DFT results

1. rhombohedral InGeP (space group R3m): PET-OMat-S (machine-learned potential) lowest q = 0 optical phonon frequency ν_opt (minus sign if imaginary) 33.31 cm⁻¹
2. Sc3Pt2Ga (space group Immm), +0.5% biaxial strain in the (010) plane: SevenNet-0 (machine-learned potential) volume per atom 19 Å^3/atom
3. Bi3SbV4O16 (space group P2), +0.8% biaxial strain in the (100) plane: revM06 calculated lowest direct bandgap 4.872 eV
4. monoclinic SrCu2F6 (space group C2/m): PBEsol calculated band gap 0.0 eV
5. rhombohedral ordered In0.4Al0.6P (space group R3m), +2% biaxial strain parallel to (0001): LDA calculated lowest direct bandgap 1.326 eV
6. monoclinic GaAlBP3 (space group Cm): PBEsol E_f -0.3 eV/atom
7. trigonal CoPt2Cu2 (space group P-3m1), uniaxial strain ε = -2.4% along [0001]: PBEsol (remark: doubtful) magnetocrystalline anisotropy energy (MAE, easy axis positive) 0.058 meV per atom, magnetocrystalline anisotropy energy per unit volume (positive values favor an easy axis) 0.729 MJ/m³
8. tetragonal BaRu2SiP (space group I4mm), uniaxial strain ε = -3% along [001]: r²SCAN+SOC volume per atom 20 Å^3/atom
9. TaMoCo (space group I4mm): PBEsol bulk elastic modulus 227 GPa
10. tetragonal Cs2InF5 (space group P4/mmm): HSE06 volume per atom 24 Å^3/atom
11. triclinic Zr10CrW (space group P-1): r²SCAN volume per atom 22 Å^3/atom
12. MgCd3Se2Te2 (space group Cmm2): r²SCAN strong-absorption edge at α = 10 × 10⁴ cm⁻¹ 2.804 eV, n at 589 nm 2.625, absorption index k at 193 nm 1.796
13. hexagonal BaCaPH (space group P63mc): r²SCAN elastic-constant Debye temperature TD 255.0 K
14. monoclinic Ag2CdSiSe3Te (space group Cm): HSE06 electron effective mass 0.13 m₀
15. rhombohedral In4AlN4As (space group R3m), uniaxial strain ε = -1.2% along [0001]: PBEsol axial stress under uniaxial loading (tensile positive) -2.096 GPa
16. tetragonal MnFe2Pt2Ni5 (space group P4/mmm), uniaxial strain ε = -0.5% along [100]: CHGNet 0.3.0 (machine-learned potential) elastic strain energy 0.079 meV per atom, axial stress under uniaxial loading (tensile positive) -0.435 GPa
17. rock-salt zinc sulfide (space group Fm-3m), -2.4% biaxial strain parallel to (001): BEEF-vdW near-Fermi-level density of states (DOS, window half-width ≈ 0.2 eV) 0.166 states/eV per atom, avg. Fermi velocity vF 3.374 10⁵ m/s, elastic strain energy 9.167 meV per atom, mean biaxial stress (tension positive) -3.556 GPa
18. MnPtNi2N (space group P4/mmm), spins 120° spiral: WC near-Fermi-level density of states (DOS, window half-width ≈ 0.4 eV) 0.950 states/eV per atom, largest on-site spin moment 3.086 Bohr magnetons, energy relative to the ferromagnetically initialized state -47.96 meV per Mn atom
19. hexagonal Co3Ni (space group P63/mmc), uniaxial strain ε = -0.8% along [1-100]: MEAM (force field) volume per atom 11 Å^3/atom
20. orthorhombic bismuth antimonate (space group Cmmm): SCAN strong-absorption edge at α = 10 × 10⁴ cm⁻¹ 2.488 eV, reflectivity at 589 nm 21.92 %, n at 589 nm 2.761, absorption index k at 589 nm 0.007, n at 193 nm 2.321, absorption index k at 193 nm 1.079
21. orthorhombic AgFe2SbTe4 (space group Aem2), -1.2% biaxial strain parallel to (001): r²SCAN (remark: doubtful: it relaxed to a cell whose proportions differ from the given one's by over 8%) magnetization M 0.0 Bohr magnetons per atom
22. La2FeIr4Sn3 (space group P-4m2): PET-OMat-S (machine-learned potential) E_f -0.5 eV/atom
23. Mn3PtPdNi7 (space group Pmmm), at 3 GPa: PBEsol+DMFT largest long-lived d-shell local moment in the paramagnetic state 3.549 Bohr magnetons, maximum instantaneous local moment of a d shell 3.711 Bohr magnetons
24. spinel magnesium orthogermanate, at 5 GPa: DD-RSH-CAM calculated lowest direct bandgap 7.488 eV; vs lab value: Mg2GeO4 (spinel, Fd-3m): optical gap 5.1 eV (film, spectroscopic ellipsometry)
25. tetragonal Ca4Bi2O (space group I4/mmm), uniaxial strain ε = +1% along [100]: HSE06 length of lattice vector c 16.51 angstrom, theoretical density 5.266 g cm⁻³, mean nearest-neighbour distance 2.715 angstrom, minimum first-shell coordination distance d_min of Ca 2.368 angstrom, longest Ca–neighbour distance in the first coordination sphere 2.693 angstrom, mean strain normal to the load axis -0.205 %; vs lab value: unstrained Ca4Bi2O (I4/mmm): c = 16.505 Å
26. Li2TlICl2 (space group I-42m): rMS-RPBEl hole conductivity effective mass (directional harmonic mean) 1.364 m₀
27. rhombohedral Ba4BiO6 (space group R-3c): HSE12s+SOC calculated band gap 0.0 eV
28. hexagonal Hf6HgBi2 (space group P-62m): PBEsol C33 148.7 GPa, C44 60.23 GPa, νH 0.320, longitudinal sound velocity vl (polycrystalline) 3.615 km/s, S-wave velocity of the polycrystalline material 1.859 km/s, elastic-constant Debye temperature TD 220.8 K
29. orthorhombic Mn2Ag5Ga (space group Pbam): r²SCAN (remark: not the ground state) magnetization M 1.1 Bohr magnetons per atom
30. trigonal Sn3Ge3Se5Te (space group P3m1): MACE-MPA-0 (machine-learned potential) C44 10.84 GPa, νH 0.318, longitudinal sound velocity vl (polycrystalline) 2.693 km/s, S-wave velocity of the polycrystalline material 1.392 km/s, elastic-constant Debye temperature TD 155.2 K
31. orthorhombic Zn4S2SeTe (space group Ama2): r²SCAN calculated band gap 1.2 eV
32. orthorhombic Pt4NiAl2Ru3 (space group Amm2), keeping the Pt4NiAl2Co3 lattice: PBEsol near-Fermi-level density of states (DOS, window half-width ≈ 0.2 eV) 0.981 states/eV per atom